| Formula | Space group | System | Theory | Result | experiment |
|---|---|---|---|---|---|
| Ta2Nb2VMoN6 | P-6 | uniaxial strain ∥ [0001]: +3% | GGA-PBEsol | average volume per atom 10.9 Å^3/atom | - |
| BaMnO3 | P6_3mc | biaxially strained by +0.75% in the (0001) plane | GGA-PBEsol | average volume per atom 13.6 Å^3/atom | unstrained BaMnO3 (P63/mmc): volume 13.54 Å³/atom (diffraction) |
| MgFBr | P6_3/mmc | uniaxial strain ∥ [1-100]: +1.2% | HSE | calculated bandgap 5.16 eV | - |
| AuCuIn8 | C222 | - | PET-OMat-S (machine-learned potential) | VRH shear modulus G 9.27 GPa; E_Hill 25.87 GPa | - |